Computed values

- TaSi<sub>4</sub>C<sub>5</sub> (Imm2, orthorhombic): GGA-PBE mean atomic volume 11.3 Å^3/atom
- ordered Al<sub>0.5</sub>Ga<sub>0.5</sub>P (P-4m2, tetragonal): GFN1-xTB (tight binding) mean atomic volume 21.9 Å^3/atom
- ZrTiGe2Se8 (Immm): MACE-MPA-0 (machine-learned potential) (remark: without LO-TO splitting) highest-frequency Γ mode without LO–TO splitting 189 1/cm
- PdNi (Pmmn, orthorhombic), no spin: GGA-PBE (remark: doubtful) average DOS within approximately ±0.4 eV of the Fermi level 1.993 states/eV per atom
- La<sub>3</sub>Si<sub>2</sub> (P4/mbm, tetragonal): DFT-LDA mean atomic volume 26.1 Å^3/atom
- ordered W<sub>0.5</sub>Mo<sub>0.5</sub> (Cmme, orthorhombic): GGA-PBEsol average DOS within approximately ±0.2 eV of the Fermi level 0.550 states/eV per atom, average Fermi velocity 7.362 10⁵ m/s
- TiNb (Pmm2, orthorhombic): BLYP mean atomic volume 18.4 Å^3/atom
- hexagonal-diamond Ge (P63/mmc), +3% shear strain between [1-100] and [0001]: GFN1-xTB (tight binding) (remark: without LO-TO splitting) highest-frequency Γ mode without LO–TO splitting 233 1/cm [measured: unstrained Ge (4-layer polytype, P63/mmc): highest zone-centre phonon 299 cm⁻¹ (powder, Raman)]
- Al<sub>6</sub>Sb<sub>5</sub>Bi (P-4m2, tetragonal): PET-OMAD-S (machine-learned potential) bulk modulus K 49 GPa
- Cd4HgZnS6 (Cm), at 4 GPa: GGA-PBE lattice parameter a 17.75 angstrom, lattice parameter b 4.043 angstrom, unit-cell parameter c 8.123 angstrom, mass density 5.317 g/cc, average nearest-neighbour interatomic distance 2.449 angstrom, shortest Hg–X distance (X in the first shell) 2.521 angstrom
- SrZrN<sub>2</sub> (P4/nmm, tetragonal), at 20 GPa: GGA-PBEsol mean atomic volume 14.6 Å^3/atom
- CaCdSn<sub>6</sub>S<sub>8</sub> (P-42m, tetragonal): r²SCAN (remark: doubtful) hole conductivity effective mass (directional harmonic mean) 0.594 m_0